MoSi2-type Ti2Zn (I4/mmm), Cd substituting for Zn, 1 in 9 | PBEsol | unit-cell edge length a 2.970 Å | c-axis lattice parameter 10.81 Å | average bond length at the dopant site (12 nearest neighbors) 2.857 Å | per-atom volume change ΔV/V0 1.534 %
L12 LaTl3 (Pm-3m, No. 221), Cd on the Tl site, 1 of 24 replaced | r2SCAN | unit-cell edge length a 4.858 Å | average bond length at the dopant site (12 nearest neighbors) 3.406 Å | per-atom volume change ΔV/V0 -0.364 %
orthorhombic vanadium tungsten nitride VWN2 (Imm2, No. 44) | r2SCAN | unit-cell edge length a 2.813 Å | b-axis lattice constant 5.491 Å | c-axis lattice parameter 4.851 Å
rhombohedral scandium zinc aluminum oxide ScZnAlO4 (R3m, No. 160), at a (0001) biaxial strain of -3%, indices referred to the ordered structure's axes | PBEsol | unit-cell edge length a 3.118 Å | c-axis lattice parameter 25.87 Å
trigonal iron silicide Fe2Si (P-3m1, No. 164) | PBE | unit-cell edge length a 3.941 Å | c-axis lattice parameter 4.852 Å | ρ 7.111 g/cm³ | average nearest-neighbor distance ⟨dNN⟩ 2.392 Å | closest atom–atom distance 2.375 Å [experimental value: a = 3.978, c = 5.069 Å (single crystal, single-crystal X-ray diffraction); Fe2Si (phase not stated): density 7 g/cm³]
hexagonal MoSeTe (P-6m2, No. 187) | rev-vdW-DF2 | unit-cell edge length a 3.417 Å | c-axis lattice parameter 27.12 Å
Co2NiCu (C2/m) | PBEsol | unit-cell edge length a 4.248 Å | b-axis lattice constant 2.451 Å | c-axis lattice parameter 8.278 Å | ρ 9.388 g/cm³ | average nearest-neighbor distance ⟨dNN⟩ 2.445 Å | mean nearest-neighbour (NN) distance of nickel for a coordination number of 12 2.448 Å
monoclinic AgAlSeTe (Cc, No. 9) | PBE | unit-cell edge length a 8.784 Å | b-axis lattice constant 8.790 Å | c-axis lattice parameter 7.208 Å | ρ 5.030 g/cm³ | average nearest-neighbor distance ⟨dNN⟩ 2.554 Å | lattice angle β of the conventional cell 125.9 °
W2Mo3 (C2/m) | PBEsol | unit-cell edge length a 9.937 Å | b-axis lattice constant 3.138 Å | c-axis lattice parameter 7.027 Å | ρ 14.05 g/cm³ | average nearest-neighbor distance ⟨dNN⟩ 2.718 Å | lattice angle β of the conventional cell 135.0 °
Ga3Al2As5 (R3m) | PBE | unit-cell edge length a 4.071 Å | c-axis lattice parameter 49.81 Å | ρ 4.445 g/cm³ | average nearest-neighbor distance ⟨dNN⟩ 2.489 Å | closest atom–atom distance 2.484 Å
trigonal platinum titanium silicide Pt6TiSi2 (P3, No. 143), Zn on the Si site (site 1 of 2), 1 of 6 replaced | PBEsol | unit-cell edge length a 6.776 Å | c-axis lattice parameter 3.333 Å | average bond length at the dopant site (9 nearest neighbors) 2.663 Å | per-atom volume change ΔV/V0 -0.007 %
InGaAsSb (R3m), Pb substituting for In, 1 in 7 | PBE | unit-cell edge length a 4.408 Å | c-axis lattice parameter 21.77 Å | average bond length at the dopant site (4 nearest neighbors) 2.855 Å | per-atom volume change ΔV/V0 1.475 %